r2SCAN+rVV10 run on ReScF₇ (I4mm) finished: formation energy = -3.05 eV atom⁻¹
r2SCAN run on Be2AlF7 (P-4m2) finished: formation energy = -3.58 eV atom⁻¹
r2SCAN run on CsBi2F7 (C2/m) finished: formation energy = -2.70 eV atom⁻¹
r2SCAN run on Ga₂CaGe₂ (P3̄m1) finished: formation energy = -0.37 eV atom⁻¹
r2SCAN run on Ni₄UC₂ (P2₁/c) finished: formation energy = 0.03 eV atom⁻¹
rev-vdW-DF2 run on ordered TbOBr₀.₅Cl₀.₅ (P4/nmm) finished: formation energy = -3.20 eV atom⁻¹
r2SCAN run on SrSiTeO₆ (P6₃22) finished: formation energy = -2.31 eV atom⁻¹
PBE run on OsCoO₄ (F4̄3m) finished: formation energy = -0.80 eV atom⁻¹
HSE06 run on BeCu₂O₃ (I4̄m2) finished: formation energy = -1.40 eV atom⁻¹
PBE run on Mn₂LiGe (Cmcm) finished: formation energy = -0.06 eV atom⁻¹
r2SCAN run on BaSi₅PN₉ (Pmn2₁) finished: formation energy = -1.21 eV atom⁻¹
PBE run on Pt₂Ti₇B₁₀ (Cmmm) finished: formation energy = -1.00 eV atom⁻¹
r2SCAN run on RuCrBa₂O₆ (R3̄m) finished: formation energy = -2.41 eV atom⁻¹
r2SCAN run on In₃TlTe₆ (Cm) finished: formation energy = -0.35 eV atom⁻¹
r2SCAN run on AlGa₂N₃ (Cmc2₁) finished: formation energy = -0.98 eV atom⁻¹
r2SCAN run on TeO₂ (P3₁21) finished: formation energy = -1.05 eV atom⁻¹ [measured: TeO2 (P41212): formation enthalpy -322.7 kJ/mol]